Computed values

formula & space group & system & method & remark & formation energy per atom [eV per atom] & experiment \\
\hline
Hf4C3S & Cmmm, #65 & - & mBEEF & doubtful: it includes the strain energy of another functional's geometry & -1.11 & - \\
Mg2Zn2S2SeTe & Pmm2, #25 & superlattice with 1/1 periodicity & AM05 & - & -0.83 & - \\
Sn4S5Se2Te & P3m1 & - & BEEF-vdW & doubtful: it includes the strain energy of another functional's geometry & -0.31 & - \\
Fe4Ni2AlGa & P-4m2, #115 & superlattice with 1/1 periodicity & GGA-PBEsol & - & -0.24 & - \\
Cs2BaSrSb2 & Pccm, #49 & superlattice with 1/1 periodicity & PET-OMAD-S (machine-learned potential) & - & -0.79 & - \\
Zr2MnZn & P4/mmm, #123 & - & r²SCAN & - & -0.13 & - \\
molybdenum monophosphide & Pnma, #62 & - & r²SCAN & - & -0.61 & - \\
rutile-type ruthenia & - & - & DFT-LDA & doubtful: it includes the strain energy of another functional's geometry & -1.42 & formation enthalpy = -72.8 kcal/mol (298 K) \\
FePtCo2Mn4Pd4 & P1, #1 & superlattice with 4/4 periodicity & GGA-PBEsol & doubtful & 0.04 & - \\
TaNbGa & I4mm & - & HSE & doubtful: it includes the strain energy of another functional's geometry & -0.22 & - \\
Ti2CoRhCu2 & C2/m, #12 & superlattice with 2/2 periodicity & GGA-PBEsol & - & -0.39 & - \\
AuSn2 & Fm-3m, #225 & - & vdW-DF3-opt2 & - & -0.11 & AuSn2 (Pbca): formation enthalpy = -42.61 kJ/mol (solution calorimetry) \\
FeCo3Ga2 & Cmmm, #65 & - & DFT-LDA & doubtful: it includes the strain energy of another functional's geometry & -0.24 & - \\
LiBSe2 & I-42d, #122 & - & DFT-LDA & - & -0.57 & - \\
nickel monogermanide & P6/mmm, #191 & - & PET-OMat-S (machine-learned potential) & - & -0.23 & - \\
SnGeO4 & Cmmm & - & WC & - & -1.70 & - \\